DFT results

1. trigonal WMoTe4 (P-3m1), substitutional bismuth impurity at the tellurium site (Bi_Te) (site 3 of 4), substitution level 1/24: PBE (remark: doubtful: it includes the strain energy of another functional's geometry) substitution energy 1.48 eV
2. AuCu3-type YSn3, neutral yttrium-on-tin antisite (Y_Sn), supercell of 32 atoms: r2SCAN mean density of states in a window of roughly ±0.4 eV centred on EF 0.509 states/eV per atom
3. Ga3AlN4 (P3m1), (11-20) surface, 7.9 Å film: rev-vdW-DF2 ionization potential 5.98 eV
4. rhombohedral GaAlO3 (R3m), neutral aluminum vacancy (V_Al) (6-fold site), supercell of 40 atoms: PBEsol average nearest-neighbor outward relaxation at the defect site 0.247 angstrom, max. displacement of host atoms 0.267 angstrom
5. tetragonal HfCoNiSi2 (I-4m2): PBE mean density of states in a window of roughly ±0.2 eV centred on EF 0.590 states/eV per atom, DOS spin polarization near EF 1.94 %, maximum local spin moment 0.510 μB
6. orthorhombic YSc4GaN6 (Cmmm): r2SCAN a-axis length 4.562 angstrom, b 13.54 angstrom, cell parameter along the c axis 4.558 angstrom, density ρ 4.985 g/cm^3, average nearest-neighbour interatomic distance 2.225 angstrom, mean nearest-neighbour (NN) distance of yttrium for a coordination number of 6 2.298 angstrom
7. cubic ReSTe (F-43m): HSE06 computed E_gap 0.57 eV
8. alpha-lithium aluminum oxide (11-20), film 7.0 angstroms in thickness: PBE0@PBE computed E_gap 5.66 eV
9. monoclinic GeSi2N4 (P21/m): LDA computed minimum direct energy gap 3.695 eV
10. orthorhombic Zr3Ti (Imm2): PBE V/N 21.9 Å³/atom
11. orthorhombic WTiO4 (100) (Imm2), film 6.0 angstroms in thickness: PBE average nearest-neighbour interatomic distance 1.858 angstrom, slab thickness between the outermost nuclei 5.440 angstrom, minimum distance between any two atoms 1.838 angstrom
12. orthorhombic HZO (Pban): HSE06 computed largest energy gap near the Fermi level 5.917 eV, computed energy gap between occupied and unoccupied states 5.917 eV
13. orthorhombic Sn2SSe (Amm2), ultrathin sheet, 2 layers thick: rev-vdW-DF2 cleavage energy 0.50 J/m^2
14. LaScTa2O8 (I-4): PBEsol V/N 12.2 Å³/atom
15. hexagonal CoCu (11-20) (P-6m2), film 4.9 angstroms in thickness: PBE net magnetic moment μ 0.88 Bohr magnetons per atom
16. tetragonal calcium diazenide (100) (I4/mmm), film 9.0 angstroms in thickness: PBEsol work function 2.61 eV
17. CdI2-type platinum diselenide: PBEsol mean density of states in a window of roughly ±0.4 eV centred on EF 0.265 states/eV per atom
18. monoclinic In3GaSe3S (Pm), ultrathin sheet, 1 monolayer: PBE+D3(BJ) electron affinity 4.38 eV
19. rhombohedral Pb4S3Se (11-20) (R-3m), film 8.6 angstroms in thickness: PBE average nearest-neighbour interatomic distance 2.774 angstrom, slab thickness between the outermost nuclei 6.557 angstrom, minimum distance between any two atoms 2.750 angstrom
20. zinc-blende SiGe (F-43m): WC V/N 21.7 Å³/atom
21. Sn7Si (I-42m): r2SCAN (remark: doubtful: it includes the strain energy of another functional's geometry) formation energy from the elements 0.21 eV/atom
22. orthorhombic GeSnO4 (Cmmm), neutral germanium vacancy (V_Ge), supercell of 24 atoms: PBEsol cell spin magnetic moment 3.991 μB, maximum local spin moment 0.345 μB
23. monoclinic niobium(V) oxide (P2/m): PBEsol V/N 13.7 Å³/atom [measured: Nb2O5 (C2/c): volume = 11.91 Å³/atom (diffraction)]
24. D03 triiron silicide (110), film 7.9 angstroms in thickness: PBE net magnetic moment μ 1.52 Bohr magnetons per atom
25. alpha-lanthanum dicarbide (110), film 14.0 angstroms in thickness: LDA work function 2.78 eV
26. cubic Ca3CTe (Pm-3m): PBE (remark: doubtful) Voigt–Reuss–Hill shear modulus 38.01 GPa, E_Hill 86.58 GPa, elastic constant C11 97.39 GPa, elastic constant C12 11.24 GPa, elastic constant C44 34.96 GPa, Poisson's ratio νH in the Hill approximation 0.139
27. Li4I3Cl (Pm-3m): PBEsol K0 25 GPa
28. ZrO2, (001) film, about 8 Å thick, with Sn for the outermost Zr: PBEsol ionization potential 6.16 eV
29. monoclinic W2ReMoS7Se (Pm): MACE-MPA-0 (machine-learned potential) (remark: doubtful: it includes the strain energy of another functional's geometry) formation energy from the elements -0.67 eV/atom
30. GeSb2SeTe3 (R3m), As substituting for Se, under -1.5% of biaxial strain in the (0001) plane (on the ordered crystal's own axes), 1 in 4: MACE-MPA-0 (machine-learned potential) (remark: doubtful: it includes the strain energy of another functional's geometry) substitution energy 0.62 eV
31. SrGaAl, thin film exposing the (11-20) face, approx. thickness 11 Å, Cd instead of the outermost Al: AM05 work function 3.28 eV
32. WC-type niobium nitride (11-20), film 4.4 angstroms in thickness: PBE average nearest-neighbour interatomic distance 2.117 angstrom, slab thickness between the outermost nuclei 2.778 angstrom, minimum distance between any two atoms 2.072 angstrom